With revPBE, we obtain for HfO8V3 (space group Cm, no. 8) a density of states within about 0.4 eV of the Fermi level of 0.369 states/eV per atom, a spin polarisation near the Fermi level of 97.14 % and a largest spin moment on one atom of 1.178 μB. Calculations on Ga2NiRu (space group P4/mmm, no. 123) (shear strain of +4.5% between the [100] and [001] directions) with GGA-PBEsol yield a calculated band gap of 0.00 eV. With PBE+D3(BJ), we obtain for NbCl2Br2 (space group Cm) (at 3 GPa) a lattice constant a of 11.46 Å, a lattice constant b of 6.847 Å, a lattice constant c of 8.150 Å, a density of 4.544 g/cm³ and a mean distance to the nearest neighbour of 2.426 Å. With GGA-PBEsol, we obtain for alpha-bismuth triborate (space group C2, no. 5) ([001] axis strained uniaxially by -1.6%) a mean transverse strain of -0.132 %. Calculations on AlN6Sc5 (space group Cm, no. 8) with GGA-PBEsol yield a mean electron mass of 0.41 m_e. With GGA-PBE, we obtain for HfNiRuSi2 (space group I-4m2, no. 119) an energy of formation of -0.72 eV/atom. Calculations on magnesium silicon nitride (space group R3m, no. 160) (lattice parameters set to MgGeN2 values) with GGA-PBEsol yield a shear modulus (Hill average) of 69.97 GPa, a Young's modulus (Hill average) of 170.2 GPa, an elastic constant C11 of 211.1 GPa, an elastic constant C12 of 68.67 GPa and an elastic constant C13 of 24.99 GPa. Experimentally, unstrained MgSiN2 (Pna21) has a shear modulus of 113 GPa (powder) and a Young's modulus of 281 GPa (powder). Calculations on CGe2Si2Sn (space group Imm2, no. 44) ((001) biaxial strain, ε = -1%) with MACE-MPA-0 (machine-learned potential) (remark: doubtful: it relaxed to a cell whose proportions differ from the given one's by over 8%) yield an energy relative to the unstrained cell of 0.970 meV/atom and a mean in-plane stress, positive in tension of -0.805 GPa. With GGA-PBE, we obtain for tungsten carbide (space group P6_3mc, no. 186) (lattice parameters set to WN values) (remark: doubtful) a density of states within about 0.2 eV of the Fermi level of 0.231 states/eV per atom and a mean Fermi velocity of 3.779 10⁵ m/s. With mBJ, we obtain for CrNaSe2 (space group C2/m, no. 12) (pressurized to 2 GPa) (remark: not the ground state) a hole mass (harmonic mean over directions) of 0.521 m_e and a largest spin moment on one atom of 2.749 μB. Measurements on CrNaSe2 (R-3m) at ambient pressure find an ordered moment of 2.3 μB (for Cr, neutron diffraction). With GFN1-xTB (tight binding), we obtain for Ga2InN3 (space group I-4m2, no. 119) ((001) biaxial strain, ε = -2%) an energy relative to the unstrained cell of 4.455 meV/atom and a mean in-plane stress, positive in tension of -2.588 GPa. With MACE-MPA-0 (machine-learned potential), we obtain for Ge3P8Si2Sn (space group Pm, no. 6) a lowest optical phonon at the zone centre (negative if imaginary) of -123.7 cm⁻¹.